Calculated properties

compound  space group  case  functional  remark  result  experiment
Co3 Fe2 Ni2 Pd1  Pmm2, no. 25  -  PET-OMat-S (machine-learned potential)  -  ΔH_f 0.0 eV/atom  -
Cl1 In2 P1  P-6m2, no. 187  -  PBE  doubtful  electron effective mass 0.65 m_0  -
B1 SiC  -  -  PBE  without LO-TO splitting  highest optical phonon frequency at Γ 403 cm-1  SiC (3-layer polytype, F-43m): highest zone-centre phonon 795 cm⁻¹ (Raman)
K2 Mo1 O6 Zr1  P4/mmm, no. 123  -  PET-OMat-S (machine-learned potential)  -  elastic stiffness coefficient c44 72.88 GPa; polycrystalline Poisson's ratio ν (Hill average) 0.229; v_L (polycrystal) 7.724 km s⁻¹; shear sound speed (polycrystalline) 4.580 km s⁻¹; Θ_D (elastic) 632.3 K  -
Ag1 Cu1 Zn2  P4/mmm, no. 123  +4.5% uniaxial strain along [110], other dimensions held  PBE  -  mean NN distance 2.619 Å; shortest Zn–X distance (X in the first shell) 2.565 Å; longest Zn–neighbour distance in the first coordination sphere 3.084 Å  -
La2NiZnSb4  P-4m2  -  SevenNet-0 (machine-learned potential)  -  cell volume per atom 25 Å³ per atom  -
FeVAs2  Pmn21  -  MACE-MPA-0 (machine-learned potential)  -  cell volume per atom 15 Å³ per atom  -
C2 Cr1 Ta1  P4/mmm, no. 123  -  MACE-MPA-0 (machine-learned potential)  -  G_H 152.5 GPa; Young's modulus (Voigt–Reuss–Hill average) 389.3 GPa; elastic stiffness coefficient c11 497.8 GPa; elastic stiffness coefficient c12 227.2 GPa; elastic stiffness coefficient c13 153.3 GPa; elastic stiffness coefficient c33 549.4 GPa  -